According to Stillinger-Weber (force field), rhombohedral Hg5S4Se (R3m, No. 160) (remark: without LO-TO splitting) has a maximum zone-center phonon frequency (no LO-TO splitting) of 346 cm-1.

At the DFT-LDA level, MoSSe (P-6m2) (P-6m2 order with 30% unlike pairs) shows an energy relative to the P3m1 ordering of 1.010 meV/atom.

At the GGA-PBE level, monoclinic Ag5CuSn2 (Pm, No. 6) (uniaxially strained by -3.6% along [001]) shows a volume of 18.5 Å³ per atom.

According to GGA-PBE, a 2D sheet of Cu2SO4 has a mean distance to the closest neighbouring atom of 1.601 angstrom, a thickness excluding van der Waals radii of 1.787 angstrom, a b-axis lattice constant of 10.67 angstrom and a ⟨d⟩ from the Cu site to its 2 NNs of 1.861 angstrom.

At the GGA-PBE level, rhombohedral Ni3TeO6 (R3, No. 146) shows a volume of 10.7 Å³ per atom. Experimentally, it has a volume of 10.34 Å³/atom (diffraction).

At the GGA-PBE level, tetragonal Pb2SeTe (P4/mmm, No. 123) shows a lowest ω_opt(Γ) (< 0 if imaginary) of -46.31 cm-1.

At the GGA-PBEsol level, rhombohedral InAl3O6 (R3, No. 146) (biaxially strained by +1.5% in the (11-20) plane) shows a cell parameter along the c axis of 13.52 angstrom, a ρ_calc of 5.011 g/cm^3, a mean distance to the closest neighbouring atom of 1.904 angstrom, a d_min(O–first shell) of 1.865 angstrom, a maximum distance from O to its first-shell neighbors of 2.083 angstrom and an ε⊥ (normal to the (11-20) plane) of -1.002 %.

According to PET-OMat-S (machine-learned potential), Co3Cu4 (R-3m) (+2% biaxial strain in the (0001) plane) has a total energy per atom referenced to zero strain of 9.348 meV/atom and an average of the two in-plane principal stresses (tension taken as positive) of 6.398 GPa.

According to DFT-LDA, orthorhombic TiMoN (F222, No. 22) (remark: doubtful: the average over energy may be far from the value at the Fermi level itself, and can even change the other way) has a density of states within about 0.4 eV of the Fermi energy of 0.627 states/eV per atom.

According to EAM (force field), hcp Pd (P63/mmc, No. 194) (biaxially strained by -2% in the (10-10) plane) has a total energy per atom referenced to zero strain of 9.773 meV/atom and an average of the two in-plane principal stresses (tension taken as positive) of -5.318 GPa.

According to r²SCAN, orthorhombic In3GaP4 (Cmmm, No. 65) has a computed energy gap of 0.00 eV. Experiment gives In0.75Ga0.25P (P63mc) a band gap of 1.6 eV (nanostructure, 10 K, photoluminescence assigned to band-to-band emission).

According to optB88-vdW, cubic SrHfO3 (Pm-3m) (+0.8% uniaxial strain along [110]) has a volume of 14.0 Å³ per atom.

At the GGA-PBEsol level, Ga3P2As (P3m1) (remark: doubtful) shows an average electron effective mass of 0.09 mₑ.

At the GGA-PBE level, chalcopyrite CuInSe2 (biaxially strained by +1% in the (110) plane) shows a volume of 25.8 Å³ per atom. As measured, unstrained CuInSe2 (I-42d) has a volume of 24.29 Å³/atom (diffraction).

According to GGA-PBEsol, orthorhombic CaMgAsBr (Pmm2, No. 25) has a computed energy gap of 0.92 eV.

According to rVV10, monoclinic Pb4NF4Cl (Cm, No. 8) has a hole effective mass (harmonic mean over directions) of 3.298 mₑ.